DFT results

Within LAK, the (11-20) surface of ZnHfN2 (R-3m) (9.9 Å film) is found to have an ionization energy of 4.53 eV. The (0 0 1) face of NaP (P2_12_12_1) (15.1 Å slab) was studied in DFT (r2SCAN), where its ionization energy equals 2.58 eV. The (100) surface of K2TlPO4 (Imm2) (5.7 Å film) was studied in HISS, where its ionization energy equals 4.63 eV. The (0 0 1) face of Cl3K2Tl (Immm) (20.0 Å slab) was studied in rVV10+SOC, where its ionization energy equals 5.05 eV. The (100) surface of Na2AgPO4 (I-42m) (7.2 Å film) was studied in DFT (r2SCAN), where its ionization energy equals 4.26 eV. Within DFT-PBEsol, the (0 0 1) face of BaO4W (P2_1/m) (21.8 Å slab) is found to have an ionization energy of 6.52 eV. The (0 1 0) face of F3Gd (Pnma) (10.4 Å slab) was studied in hybrid DFT (HSE06), where its ionization energy equals 10.50 eV. Within HISS, the (1 1 0) face of Pb3Se3SnTe (P4mm) (6.3 Å slab) is found to have an ionization energy of 4.26 eV. Within DFT (r2SCAN), the (1 0 0) face of BiBrMgS2 (C2/m) (12.6 Å slab) is found to have an ionization energy of 5.50 eV. Within HSE03, the (11-20) surface of PbRuTeO6 (P312) (10.5 Å film) is found to have an ionization energy of 6.09 eV. Within hybrid DFT (HSE06), the (110) surface of BaGeP2 (I-42d) (20.3 Å film) is found to have an ionization energy of 4.04 eV. The (100) surface of MgCd2Hg2Se5 (I-4m2) (6.5 Å film) was studied in DFT-PBEsol, where its ionization energy equals 5.41 eV. Within DFT (r2SCAN), a (001) film of NaSbS2 (about 11 Å thick) is found to have an ionization energy of 4.71 eV. Within WC, the (11-20) face of BrHOSr (P6_3mc) (6.2 Å slab) is found to have an ionization energy of 5.50 eV. The (0 0 1) face of H4N2Sr (I4_1/amd) (13.6 Å slab) was studied in optPBE-vdW, where its ionization energy equals 4.06 eV. An atomically thin sheet of MoSSe (Pmma) (1L) was studied in HLE17, where its ionization energy equals 7.00 eV. Within TM, an atomically thin sheet of Pt2SSe3 (remark: doubtful) is found to have an ionization energy of 5.97 eV. The (010) surface of CsC (Pnma) (7.4 Å film) was studied in hybrid DFT (HSE06) (remark: doubtful: the cells may differ in a second way, such as a distortion that only some of them made, so their differences needn't come from the stated change), where its ionization energy equals 3.43 eV. Within TM, a sheet of ZnPS3 (P-1) (1 layer) is found to have an ionization energy of 6.48 eV. The (1 0 0) face of CsS2SeTi (P-1) (16.1 Å slab) was studied in DFT-PBEsol, where its ionization energy equals 5.08 eV. The (1 0 0) face of Al4As4GaSb (I-4m2) (8.2 Å slab) was studied in hybrid DFT (HSE06), where its ionization energy equals 5.40 eV. The (010) surface of LaNbO4 (P2/c) (5.7 Å film) was studied in DFT (r2SCAN), where its ionization energy equals 6.97 eV. Within HSEsol, the (11-20) face of CdHgSSe (P3m1) (6.3 Å slab) is found to have an ionization energy of 6.33 eV. The (1 0 0) face of KRbS4Sb2 (C2) (19.0 Å slab) was studied in HISS, where its ionization energy equals 5.45 eV. The (100) surface of Rh2O3(II)-type Fe2O3 (Pbcn) (10.3 Å film) was studied in hybrid DFT (HSE06), where its ionization energy equals 5.38 eV. Measurements on Fe2O3 (hematite (alpha, corundum type), R-3c) find an ionisation energy of 6.6 eV (film, photoelectron spectroscopy). An atomically thin sheet of Br2ClIn (C2) (1L) was studied in DFT (r2SCAN), where its ionization energy equals 7.83 eV. A slab model of the (100) surface of HfO8Ti2W (approximately 10 Å in thickness, {100}-oriented in the parent tetragonal frame, sulfur in place of the outermost oxygen) was studied in hybrid DFT (HSE06), where its ionization energy equals 6.17 eV. The (101) surface of La2Ni2O5 (P42/m) (8.3 Å film) was studied in DFT (r2SCAN) (remark: doubtful: the cell isn't fully relaxed), where its ionization energy equals 4.19 eV. Within DFT-PBEsol, the (1 0 1) face of Br2Cl4K2Mn (I4/mmm) (5.7 Å slab) is found to have an ionization energy of 6.36 eV. The (11-20) face of Ag2NaSe2Tl (P-3m1) (8.9 Å slab) was studied in WC, where its ionization energy equals 4.55 eV. Within hybrid DFT (HSE06), the (10-10) face of CdMgSe3Zn (P6_3mc) (7.2 Å slab) is found to have an ionization energy of 6.31 eV. Within DFT (r2SCAN), the (0 0 1) face of CdK2S4Sn (I-42m) (13.4 Å slab) is found to have an ionization energy of 6.11 eV.